Formula	Symmetry	System	Functional	Remark	Cell volume per atom [A^3/atom]	measured
NbMoSi	Pnma, no. 62	-	r2SCAN meta-GGA	-	15	-
CH6F6N3As	R-3m	-	HSE06+D3	-	10	-
NiPt2PdSi4	Pm, no. 6	-	GGA-PBEsol	-	14	-
Cd3STe2	Imm2, no. 44	-	GGA-PBEsol	-	30	-
Nb5W4Ta	P4/mmm	-	N12	-	17	-
URh2Ge2	I4/mmm, no. 139	+0.8% strain applied along the [100] axis	MACE-MPA-0 (machine-learned potential)	-	18	-
V2Al5Fe	Cmmm	at 5 GPa	PET-OMat-S (machine-learned potential)	-	14	-
Be2Si2P3Sb	C2	-	HSE06 hybrid DFT	-	18	-
AlIn2Sb3	Imm2	-1% uniaxial strain along [100]	r2SCAN meta-GGA	-	27	-
Ba6MoWO12	R-3	-	r2SCAN meta-GGA	-	18	-
La6Co2Pd	P-31m, no. 162	-	SevenNet-0 (machine-learned potential)	doubtful: it relaxed to a cell whose proportions differ from the given one's by over 8%	32	-
Zn2WO4	C2/c, no. 15	-	r2SCAN meta-GGA	-	13	-
Al2PAs	I-42d	-	HSE06 hybrid DFT	-	22	-
MoO3	Cmcm	-1.6% biaxial strain in the (100) plane	DFT-LDA	-	12	unstrained MoO3 (Pnma): volume = 12.68 Å³/atom (diffraction)
CoNiAs	P4/nmm, no. 129	-	r2SCAN meta-GGA	-	12	-
Ba2Sc2O5	Pbam, no. 55	pressurized to 6 GPa	rigid-ion Morse (force field)	-	15	-